Simulation summary

- Ga2Nb3 in P4/mbm: r2SCAN phonon-limited resistivity at 300 K along the best direction in r2SCAN, with any correction for spin-orbit coupling 12.10 μΩ cm
- Pd2BaSb2(101) surface in P4/nmm: r2SCAN work function 2.93 eV
- InNi6Sc12(321) surface in Im-3: r2SCAN work function 3.57 eV
- Cu15Ca2Li2 in R-3m: r2SCAN, from the Fermi surface mean plasma frequency 5.31 eV
- Ba2TeF2 in P-3m1: r2SCAN volume 29.0 Å³/atom
- Ba3FeMoO7 in I4mm, gap: HSE06, wavelength: 288, period: 100, width: 30, height: 150: r2SCAN+U with the gap of HSE06, with independent particles film's refractive index n at 288 nm 2.72, film's extinction coefficient k at 288 nm 0.89
- Rh2MnO4 in Fd-3m: r2SCAN+U formation energy -1.33 eV/atom
- TiSc2O5 in Cmc21: G0W0@r2SCAN, before the exciton computed band gap by G0W0, before the exciton 5.52 eV
- PtMo5Nb6 in Immm: PBEsol volume 16.3 Å³/atom
- VTi6O12 in R-3: r2SCAN shear modulus 50 GPa, Young's modulus 139 GPa
- Hg2MgS3 in Imm2: r2SCAN+rVV10 volume 24.5 Å³/atom
- scheelite-type ScVO4 in I41/a: HSE06 computed least direct gap 3.98 eV [lab value: ScVO4 (I41/amd): optical gap = 3.49 eV (77 K, lowest band of the luminescence excitation spectrum)]